Calculated properties

| Crystal | Symmetry | Case | Method | Remark | Result | experiment |
|---|---|---|---|---|---|---|
| orthorhombic MoNbSi$_{4}$(100) surface | No. 65 | t$_{film}$ = 4.6 Å | GGA-PBEsol | - | density of states N(E) averaged over approximately E$_{F}$ ± 0.2 eV 0.666 states/eV per atom | - |
| monoclinic MgO$_{3}$Zn$_{2}$ | No. 4 | neutral O vacancy defect (Vac$_\text{O}$) (site 2 of 3), 24-site supercell, all Δμ = 0 relative to the elemental phases | GGA-PBEsol | - | formation enthalpy 4.80 eV | - |
| trigonal AlAsGa$_{2}$P$_{2}$(11$\bar{2}$0) surface | No. 156 | t$_{film}$ = 4.0 Å | GGA-PBE | - | valence band maximum below the vacuum level 5.59 eV | - |
| tetragonal lithium aluminide | No. 141 | Mg substituting for Li (Mg$_\text{Li}$), -0.75% biaxial strain in the (001) plane, 1/16 doping | DFT-LDA | doubtful: it includes the strain energy of another functional's geometry | substitution energy E$_{sub}$ 0.86 eV | - |
| cubic PtSeSn | No. 198 | - | PET-OMat-S (machine-learned potential) | - | atomic volume 21.5 Å^3/atom | - |
| monoclinic Co$_{5}$Ru(001) surface | No. 10 | t$_{film}$ = 6.2 Å | r²SCAN | - | magnetization M 1.72 μB per atom | - |
| monoclinic Al$_{2}$CoNi | No. 4 | - | GGA-PBE | - | density of states N(E) averaged over approximately E$_{F}$ ± 0.2 eV 0.762 states/eV per atom | - |
| ZrGeTe4 | Cmc21 | (110) surface, 11.5 Å film | DFT-LDA | doubtful: it includes the strain energy of another functional's geometry | surface energy per unit area 0.68 J/m^2 | - |
| cubic Li$_{3}$Pb | No. 225 | neutral Li antisite on the Pb site (Li$_\text{Pb}$), simulation box of 32 atoms | GGA-PBE | - | density of states N(E) averaged over approximately E$_{F}$ ± 0.4 eV 0.311 states/eV per atom | - |
| tetragonal stannic sulfide | No. 141 | As substituting for S (As$_\text{S}$), substitution level 1/16 | HSE | - | calculated widest band gap in the vicinity of the Fermi level 0.336 eV; calculated E$_{LUMO}$ − E$_{HOMO}$ 0.000 eV; total spin moment per cell 1 Bohr magnetons; maximum local spin moment 0.292 Bohr magnetons | undoped SnS2 (berndtite, P-3m1): band gap 2.1 eV |
| cubic FeGaMnPt | No. 216 | - | GGA-PBE | - | C$_{12}$ 177.0 GPa; C$_{44}$ 110.7 GPa; maximum local spin moment 2.954 Bohr magnetons; Poisson's ratio (Hill) 0.371 | - |
| epsilon-InSe | P-6m2 | sheet, 1 layer | HSE | - | calculated band gap E$_{g}$ 2.47 eV | InSe (P-6m2): optical gap 1.9 eV (film, 2 layers, 300 K, photoluminescence) |